Formula, Symmetry, Case, observed, Functional, Result
Zn2Si2As3P, No. 5, -, -, derived from DFT (r2SCAN), band gap of the r2SCAN starting point for G0W0 1.44 eV
TiSi2-type titanium digermanide, -, -, -, r2SCAN, K_0 122 GPa
Y2Rh12Ge7, No. 174, -, -, r2SCAN, enthalpy of formation -0.8 eV/atom
antiperovskite Co3CuN, -, "j: 0.4, double counting: fixed, bands: pbesol, kelvin: 600", -, PBEsol+DMFT at 600 K with J = 0.4 eV and a fixed double counting, "proportion of states on the magnetic ions at the poorer edge of the DMFT band gap, defined as 0 if the gap is absent or set by a broad band 0.00 %"
rutile chromium dioxide, No. 136, -, volume = 9.50 Å³/atom (diffraction), r2SCAN, volume 9 Å³ per atom
NbSbTe, C2/m, (20-1) surface, -, r2SCAN+rVV10, surface energy σ 0.4 J/m^2
Cd2SnSe4, No. 74, -, -, r2SCAN+rVV10, ρ 5.92 g/cm3; decomposition energy (negative if stable) 51 meV/atom; atomization energy per atom 2.97 eV/atom; DOS at the Fermi level 0.02 per eV per atom
lithium boron nitride, No. 141, -, Li3BN2 (P42/mnm): formation enthalpy = -534.5 kJ/mol (high-temperature oxide melt drop solution calorimetry), the RPA on formation and cohesion (on r2SCAN's orbitals), cohesive energy E_coh from ACFDT-RPA 4.16 eV/atom; E_f (RPA) -0.92 eV/atom